Calculated properties

| formula | symmetry | system | functional | remark | result | experiment |
|---|---|---|---|---|---|---|
| Ge4STe3 | Pm | - | DFT-r2SCAN | doubtful: it includes the strain energy of another functional's geometry | energy of formation -0.04 eV per atom | - |
| Sn2PbP2 | P-4m2 | - | DFT-PBE | - | volume 25.5 Å³ per atom | - |
| Hf4WC5 | R-3m | - | MACE-MPA-0 (machine-learned potential) | - | shear modulus (Hill average) 203.1 GPa; Young's modulus (Hill average) 500.6 GPa; elastic constant C11 563.9 GPa; elastic constant C12 169.6 GPa; elastic constant C13 193.2 GPa; elastic constant C33 569.0 GPa | - |
| Na₂H₆SnSe₆ | - | 2D slab | PBE+D3(BJ) | - | calculated smallest direct gap 2.047 eV | - |
| antifluorite lithium telluride | Fm3̄m | - | DFT-PBE | - | volume 23.1 Å³ per atom | volume = 22.93 Å³/atom (diffraction) |
| rhombohedral chromium tribromide | - | -1% (0001) biaxial strain | r2SCAN+rVV10 | - | mean electron mass 1.84 electron masses | - |
| BaSrCoNiO₅ | Pmmm | pressurized to 4 GPa | DFT-PBE | - | lattice constant a 3.733 Å; lattice constant b 5.510 Å; lattice constant c 5.536 Å; density 6.162 g/cm³; mean distance to the nearest neighbour 2.048 Å; shortest distance from Ba to its first shell of neighbours 2.739 Å | - |
| CsW3Cl9 | P-3 | - | DFT-PBEsol | - | volume 26.2 Å³ per atom | - |
| TaNbN2 | P3m1 | - | PET-OMAD-S (machine-learned potential) | without LO-TO splitting | top optical phonon 623 cm⁻¹ | - |
| GeSi2N4 | Imma | -0.8% biaxial strain in the (001) plane | GFN1-xTB (tight binding) | without LO-TO splitting | top optical phonon 751 cm⁻¹ | - |
| B2 TiCo | - | - | EAM (force field) | - | volume 14.2 Å³ per atom | - |
| ordered W₀.₅Mo₀.₅S₂ | P6̄m2 | - | PBE+D3(BJ) | - | volume 17.3 Å³ per atom | - |
| RuCoAl₂ | P4/mmm | -2.4% (001) biaxial strain, out-of-plane dimension fixed | DFT-r2SCAN | without LO-TO splitting | top optical phonon 416 cm⁻¹ | - |
| fcc tantalum | - | - | DFT (LDA) | - | volume 17.6 Å³ per atom | Ta (P-421m): volume = 18.44 Å³/atom (295 K, diffraction) |
| W4Se7S | Cm | -2% biaxial strain in the (001) plane | GFN1-xTB (tight binding) | doubtful | mean electron mass 0.53 electron masses | - |
| fluorite-type silica | Fm3̄m | - | DFT-PBE | doubtful: it includes the strain energy of another functional's geometry | energy relative to the P212121 structure 1284 meV/atom | - |
| ordered W₀.₅Mo₁.₅N | Cm | -1.5% (001) biaxial strain | DFT-r2SCAN | - | volume 11.9 Å³ per atom | - |
| BiSbS2I2 | Pmn21 | +1.5% uniaxial strain along [100], other dimensions held | SevenNet-0+D3(BJ) (machine-learned potential) | - | energy relative to the unstrained cell 1.074 meV/atom; uniaxial stress, positive in tension 0.765 GPa | - |
| TiZrS4 | P3m1 | -1.5% uniaxial strain along [11-20] | PBE+D3(BJ) | doubtful: the gap is so narrow that the bands may be inverted | mean electron mass 0.91 electron masses | - |
| indium(I) iodide (InI) | - | 2D slab | HSE06@PBE | - | calculated smallest direct gap 2.811 eV | - |
| Hf2ZrSiSe8 | Cm | - | DFT-PBE | - | density 5.567 g/cm³; mean distance to the nearest neighbour 2.525 Å; lattice constant a 22.52 Å; lattice constant b 3.858 Å; lattice constant c 7.609 Å; β of the conventional cell 90.35 ° | - |
| ZrTeSe | P3m1 | - | optB88-vdW | - | density of states within about 0.2 eV of the Fermi level 0.168 states/eV per atom; mean Fermi velocity 3.463 10⁵ m/s | - |
| Mo3Se5S | - | sheet | DFT-PBE | doubtful | electron affinity 4.05 eV | - |
| CoPdNi₂Ge₄ | Pm | - | DFT-r2SCAN | doubtful: it includes the strain energy of another functional's geometry | energy of formation -0.25 eV per atom | - |